Within DFT (PBEsol), Ba2 Cu3 La1 O7 [Pmmm] is found to have a volume of 14 Å^3/atom. Sc3Zn2InO8 [Cm] (+0.5% biaxial strain in the (010) plane) was studied in MACE-MPA-0 (machine-learned potential), where its volume equals 13 Å^3/atom. ordered Sc0.5In0.5N [R-3m] (at 6 GPa) was studied in DFT (PBEsol), where its volume equals 12 Å^3/atom. TlInClBr [P4mm] (+1% uniaxial strain along [001]) was studied in PET-OMat-S (machine-learned potential), where its volume equals 32 Å^3/atom. orthorhombic Ni4B3 (-2% biaxial strain in the (001) plane) was studied in DFT (r2SCAN), where its volume equals 8 Å^3/atom. Experimentally, unstrained Ni4B3 (Pnma) has a volume of 8.36 Å³/atom (diffraction). HfCoCuAl [Pmm2] was studied in optB86b-vdW, where its volume equals 14 Å^3/atom. Mo1 S1 Se1 [Cm] (+0.5% biaxial strain in the (100) plane) was studied in GFN1-xTB (tight binding) (remark: doubtful: it relaxed to a cell whose proportions differ from the given one's by over 8%), where its volume equals 19 Å^3/atom. ordered Ta0.25Nb0.75As0.5P0.5 [Cm] (-1% biaxial strain in the (001) plane) was studied in MACE-MPA-0 (machine-learned potential), where its volume equals 16 Å^3/atom.